[HSE06@PBE] orthorhombic SiS2 in Ibam: computed VBM–CBM gap = 3.7 eV
[HSE06@PBE] scheelite-type YAsO4, (001) slab, film thickness 11.1 Å: computed VBM–CBM gap = 5.8 eV
[DFT (PBE)] Al4AsP3O16 in I-4: computed VBM–CBM gap = 5.0 eV
[DFT (PBEsol)] pyrite-type PdSe2, (100) slab, film thickness 6.3 Å: computed VBM–CBM gap = 0.0 eV [observed: bulk PdSe2 (Pbca): band gap 0.4 eV (powder, resistivity)]
[DFT (PBEsol)] Y3NiPd2Al3 in P-6: computed VBM–CBM gap = 0.0 eV
[hybrid DFT (HSE06)] Sc2TiSiO7 in Cm, (010) slab, film thickness 4.3 Å: computed VBM–CBM gap = 4.8 eV
[GLLB-SC] GeO in P4/nmm: computed VBM–CBM gap = 1.6 eV
[hybrid DFT (HSE06)] SnO in Pnma, two-dimensional structure, 1-layer slab: computed VBM–CBM gap = 3.4 eV [observed: SnO (P4/nmm): optical gap 4.2 eV (nanostructure, 1 layer, electron energy-loss onset)]
[DFT (PBE)] Li5Bi in R32, (10-10) slab, film thickness 7.6 Å: computed VBM–CBM gap = 0.0 eV
[DFT (r2SCAN)] RuCuBC in Amm2, (010) slab, film thickness 5.3 Å: computed VBM–CBM gap = 0.0 eV
[DFT (PBEsol)] InGaSc2O6 in Cm: computed VBM–CBM gap = 3.3 eV
[DFT (PBEsol)] AuH4CoO4 in P-1, two-dimensional structure, 1-layer slab (remark: doubtful: the cells may differ in a second way, such as a distortion that only some of them made, so their differences needn't come from the stated change): computed VBM–CBM gap = 0.5 eV